DFT results

Calculations on CrVO4-type GaPO4 with HSE06 hybrid DFT yield an atomic volume of 10 Å³/atom. Experiment gives GaPO4 (P3121) a volume of 12.60 Å³/atom (173 K, diffraction). Calculations on ScRh3B (Pm-3m, cubic) with anisotropic Eliashberg theory in PBEsol yield a superconducting critical temperature Tc (anisotropic Migdal–Eliashberg) of 0.0 K. Calculations on GaGeSe (P63mc, hexagonal) with r²SCAN+rVV10 yield an electron effective mass for density of states calculations of 0.11 m₀, a lightest principal electron mass of 0.10 m₀, a maximum directional electron effective mass of 0.13 m₀, an energy separation to the next conduction band at the CBM of 0.67 eV, a hole DOS mass of 1.06 m₀ and a minimum eigenvalue of the hole effective-mass tensor of 0.34 m₀. With anisotropic Eliashberg theory in PBEsol, we obtain for Ta3Sb (Pm-3n, cubic) a superconducting critical temperature Tc (anisotropic Migdal–Eliashberg) of 0.0 K. Measurements on it find a superconducting temperature of 0.7 K (A15, composition approximate). With r2SCAN meta-GGA, we obtain for CsAlF4 (P-62m, hexagonal) a crystal density of 4.07 g/cc, a formation energy with respect to competing phases of -15 meV/atom and an atomization energy per atom of 4.95 eV atom⁻¹. Calculations on K3Ga8Sn (I-4m2, tetragonal) with r2SCAN meta-GGA yield an atomic volume of 25 Å³/atom. With r²SCAN+rVV10, we obtain for V3RhH (Ama2, orthorhombic) a formation enthalpy of -0.3 eV atom⁻¹. Calculations on BaSrNb2O7 (Cmc21, orthorhombic) with r2SCAN meta-GGA yield a 1/ε∞ − 1/ε_0 entering the cooling rate of 0.2067. With r²SCAN+rVV10, we obtain for PbBrCl (Pnma, orthorhombic) a lowest optical phonon frequency of 26 1/cm, a highest Γ-point phonon frequency including LO–TO splitting of 210 1/cm, a summed width of the hyperbolic frequency windows of 126 1/cm and a lowest polar phonon frequency of 36 1/cm. Calculations on Sb2O2IBr (Cm, monoclinic) with HSE06 hybrid DFT yield a theoretical smallest direct band-gap energy Eg,dir of 3.19 eV. Calculations on NbSi (Cmcm, orthorhombic) (wavelength: 1550, thickness: 10) with DFT (PBEsol) yield a lowest of the three principal plasma energies of 4.64 eV, a R at 1550 nm of 70 %, a −ε′/ε″ (1550 nm) of 0.43, a lightness L* of 77, a colour coordinate a* of -1 and a yellowness (b*) of 6. With r2SCAN meta-GGA, we obtain for NaLiNb2O6 (Pc, monoclinic) an optical permittivity ε_opt of 4.78, a min ω_opt(Γ) of 96 1/cm, a highest Γ-point phonon frequency including LO–TO splitting of 906 1/cm and an average polar-mode frequency ⟨ω⟩ of 184 1/cm. Calculations on Cs6CdTe4 (P63mc, hexagonal) with r²SCAN+rVV10 yield a min ω_opt(Γ) of 27 1/cm, a highest Γ-point phonon frequency including LO–TO splitting of 132 1/cm and an average polar-mode frequency ⟨ω⟩ of 70 1/cm. With r2SCAN meta-GGA, we obtain for LaTiSbO6 (P312, trigonal) a formation enthalpy of -2.8 eV atom⁻¹. Calculations on MgZn3Ti2O8 (C2/m, monoclinic) with r2SCAN meta-GGA yield a crystal density of 4.93 g/cc, a formation energy with respect to competing phases of 4 meV/atom and an atomization energy per atom of 5.30 eV atom⁻¹. Calculations on RbI2Br (Pnma) with r²SCAN+rVV10 yield a crystal density of 4.45 g/cc, a formation energy with respect to competing phases of -9 meV/atom and an atomization energy per atom of 2.31 eV atom⁻¹. Calculations on ζ-Ta4C3 (R-3m, rhombohedral) with phonons alone in PBEsol, at 300 K yield an electron λ_mfp(300 K) of 10.0 nm. With r2SCAN meta-GGA, we obtain for Heusler ScNi2Sn a crystal density of 7.80 g/cc, an atomization energy per atom of 4.68 eV atom⁻¹ and a Fermi-level density of states of 0.57 per eV per atom. With r2SCAN meta-GGA, we obtain for Hf3SiO8 (Cm) a static relative permittivity of 19. With r2SCAN meta-GGA, we obtain for Ta2Ni2H3 (Pmc21, orthorhombic) a magnetization M of 0.0 μ_B/atom. Calculations on Na4CdAs2 (R-3m, rhombohedral) with HSE06 hybrid DFT yield a theoretical smallest direct band-gap energy Eg,dir of 1.20 eV, a crystal density of 2.93 g/cc and a formation energy with respect to competing phases of 13 meV/atom. Calculations on MoO3·H2O (C2, monoclinic) with r²SCAN+D4 yield a magnetization M of 0.0 μ_B/atom. With r2SCAN meta-GGA, we obtain for PdPtSn2 (P-3m1) a formation enthalpy of -0.6 eV atom⁻¹. With r²SCAN+rVV10, we obtain for CaIn4I6 (P4/mnc, tetragonal) a magnetization M of 0.0 μ_B/atom.